Crystal; Space group; Theory; Cell volume per atom [Å³/atom]; experiment
orthorhombic Y2SbS; Pnma, no. 62; GGA-PBEsol; 25; -
cubic PdAlSn; F-43m, no. 216; r²SCAN; 19; -
tetragonal LiZn2AlSe4; I-42m, no. 121; r²SCAN; 23; -
yttrium hafnate pyrochlore; -; r²SCAN; 13; -
rhombohedral MgTlAs; R-3m, no. 166; optB86b-vdW; 27; -
tetragonal Sr2Cu2CoO2Se2; I4/mmm, no. 139; r²SCAN+rVV10; 16; volume = 16.72 Å³/atom (298 K, diffraction)
orthorhombic lanthanum hafnium oxide; Cmc2_1, no. 36; HSE; 15; -
monoclinic Sr3Zn2Ga; C2/c, no. 15; r²SCAN; 31; -
monoclinic NiPt3Si4; P2_1/m, no. 11; r²SCAN; 14; -
AgZn16Si15O48; P1; r²SCAN; 11; -
hexagonal TmMgGa; P-62m, no. 189; r²SCAN; 22; volume = 21.75 Å³/atom (diffraction)
tetragonal BaMg12; I4/mmm, no. 139; GGA-PBEsol; 25; -
hexagonal Ta4Ni3; P6/mmm, no. 191; r²SCAN+rVV10; 14; -
monoclinic Mo2SbS2; P2_1/m, no. 11; r²SCAN; 19; volume = 18.68 Å³/atom (diffraction)
hexagonal Nb5Al3C; P6_3/mcm, no. 193; r²SCAN; 16; -
cubic magnesium orthosilicate; Fd-3m, no. 227; HSE; 9; volume = 9.36 Å³/atom (diffraction)